LiMgPdSn-type CrFeCoGe: calculated and measured properties

Net moment: calculated: DFT (PBEsol) 0.75 μB/atom; BEEF-vdW 0.75 μB/atom; OFR2 0.751 μB/atom; WC 0.751 μB/atom; HSE12s 1.459 μB/atom; HISS 1.682 μB/atom; r2SCAN+rVV10 0.751 μB/atom; TM 0.75 μB/atom; DFT-LDA 0.75 μB/atom; r2SCAN meta-GGA 0.751 μB/atom; PBEsol+SOC 0.75 μB/atom | measured: 0.75 μB (saturation moment per atom, polycrystal, 5 K, M(H) in a PPMS); 0.7625 μB (saturation moment per atom, polycrystal, 1.8 K, VSM)
Lattice constant a: calculated: r2SCAN meta-GGA 5.674 Å; DFT (PBEsol) 5.637 Å | measured: 5.77 Å (295 K, X-ray diffraction)